{"formula": "DyPdCu4", "sg": "F-43m", "case": "(110) surface", "xc": "DFT-r2SCAN", "surface energy γ [J/m²]": 1.66}
{"formula": "monoclinic MgO6PdSm2", "sg": "No. 14", "xc": "the Hubbard-I limit (on PBEsol, with multiplets scaled to measurement)", "Hubbard-I f-ion valence": 3, "energy to transfer an electron from the valence band to the f shell (Hubbard-I) [eV]": 4.0}
{"formula": "rhombohedral Bi2MgTe4", "sg": "No. 166", "xc": "r2SCAN+rVV10", "volume per atom [Å³/atom]": 32.6}
{"formula": "AgIn2AsS2", "sg": "Cc", "xc": "r2SCAN+rVV10", "G [GPa]": 18, "modulus of elasticity [GPa]": 49}